Computed values

compound & space group & case & theory & remark & result & lab value \\
\hline
Al8TaTi3 & Cm & - & revTPSS & doubtful: it includes the strain energy of another functional's geometry & ΔEf -0.40 eV/atom & - \\
cinnabar-type HgSe & - & applied [11-20]–[1-100] shear of +2.4% & DD-r²SCANH & - & strong-absorption onset (α = 10 μm⁻¹) 2.633 eV; optical reflectivity at a wavelength of 589 nm 31.68 %; refractive index at 589 nm 3.570; k at 589 nm 0.133; refractive index at 193 nm 1.202; k at 193 nm 2.025 & unstrained HgSe (F-43m): refractive index 3.46 (at 589 nm) \\
MnP-type PdSi & - & +2.25% axial strain in the [010] direction & HSE06 & - & calculated E_gap 0.00 eV & unstrained PdSi (B31, Pnma): band gap 0 eV (a metal, no gap) \\
N2PY2 & I4/mmm & - & PBEsol+SOC & - & DOS within ~0.2 eV of EF 0.430 states/eV per atom & - \\
C6H4FN3 & Fdd2 & - & HSE06+D3(BJ) & - & cell volume per atom 10.9 Å3/atom & - \\
AlAsGa2Sb2 & C2221 & - & PET-MAD-S 1.6 (machine-learned potential) & - & Debye temperature from elastic constants 282.7 K & - \\
Fe7Mn & Fm-3m & - & HSE06 & - & magnetic moment 3.18 μB/atom & - \\
Se2SnTe2Ti & P2/m & - & rVV10 & - & DOS within ~0.2 eV of EF 0.534 states/eV per atom; GH 10.93 GPa; Young's modulus E in the Hill approximation 29.66 GPa; polycrystalline Poisson's ratio ν (Hill average) 0.357 & - \\
CaTiO3 & Amm2 & - & r2SCAN & - & cell volume per atom 11.6 Å3/atom & CaTiO3 (Pnma): volume 11.18 Å³/atom (diffraction) \\
CsAsCl6 & F-43m & - & PBEsol & without LO-TO splitting & highest-frequency Γ mode without LO–TO splitting 325 1/cm & - \\
CuGaV2 & Ama2 & - & PBEsol & - & DOS within ~0.2 eV of EF 0.943 states/eV per atom & - \\
Heusler Co2FeGe & Fm-3m & - & HSEsol & - & DOS within ~0.2 eV of EF 0.114 states/eV per atom; electron spin polarization in an energy window around EF 100 %; GH 114.1 GPa; Young's modulus E in the Hill approximation 291.6 GPa; elastic constant C11 322.1 GPa; elastic constant C12 167.3 GPa & - \\
SrFeSb2O6 & R3 & - & MACE-MPA-0 (machine-learned potential) & - & bulk modulus B 38 GPa & - \\
CaRuSi3 & Cmmm & - & PBEsol & - & Debye temperature from elastic constants 444.5 K & - \\
reidite (ZrSiO4) & I41/a & +1.5% biaxial strain in the (110) plane & PBEsol & - & calculated minimum direct band gap 4.240 eV & - \\
Fe3Ge & Pm-3m & +3% biaxial strain in the (001) plane, other dimensions held & r2SCAN & - & DOS within ~0.2 eV of EF 0.408 states/eV per atom; average Fermi velocity 5.366 10⁵ m/s; electron spin polarization in an energy window around EF -3.54 %; maximum site-projected spin moment 2.786 μB; average of the two in-plane principal stresses (tension taken as positive) 9.570 GPa & unstrained Fe3Ge (Pm-3m): ordered moment 2.2 μB (for Fe, magnetization and Mossbauer spectroscopy) \\